First-principles data

* Mn₄LiN₄ in I4/m: r2SCAN net magnetization 0.0 μ_B/atom
* Pb₂K₂S₃ in I2₁3: r²SCAN+rVV10 formation energy per atom -0.9 eV/atom
* RbMn3O6 in C2/c: r²SCAN+rVV10 shear modulus G 30 GPa, Young's modulus 78 GPa
* Ac4O5Te in I-4: r2SCAN volume per atom 22 Å^3/atom
* LiBH₄ (lithium borohydride) in P4₂/nmc: PBE volume per atom 9 Å^3/atom
* Nb₃Ba₂KO₁₀ in Amm2: r2SCAN computed E_gap 1.8 eV
* VFeRbO₄ in I4̄: r2SCAN density ρ 3.35 g/cm3, atomization energy per atom 5.25 eV/atom
* Fe2CoIr in P4/mmm: r²SCAN+rVV10 density ρ 12.13 g/cm3, signed distance to the hull of all other phases (positive above) 24 meV atom⁻¹, atomization energy per atom 5.79 eV/atom, density of states at the Fermi energy 0.66 per eV per atom
* beta-mercury sulfide in F4̄3m: r²SCAN+rVV10 volume per atom 26 Å^3/atom; vs experiment: volume 25.05 Å³/atom (diffraction)
* Ni₅Li₆O₅F₆ in I4/mmm: r²SCAN+U computed minimum direct band gap 3.73 eV
* Ca3(PO4)2 in R-3m: r2SCAN density ρ 3.48 g/cm3, atomization energy per atom 5.87 eV/atom; vs experiment: density 3.447 g/cm³ (γ (tuite), polycrystal, natural mineral, X-ray density for ideal composition, synchrotron X-ray diffraction); Ca3(PO4)2 (phase not stated): cohesive energy 7278 kJ/mol (298.15 K, enthalpy of atomisation at 298 K)
* Sc₂ICl₂ in C2/m: r²SCAN+rVV10 formation energy per atom -1.7 eV/atom
* TaMnBa₄O₈ in Cmmm: r²SCAN+U volume per atom 16 Å^3/atom
* CsTaB₂O₆ in I4₁/amd: r2SCAN net magnetization 0.0 μ_B/atom
* SiBr2 in P-1: r²SCAN+D4 net magnetization 0.0 μ_B/atom
* W₂Mg₃B₁₀ in C2/m: PBE net magnetization 0.0 μ_B/atom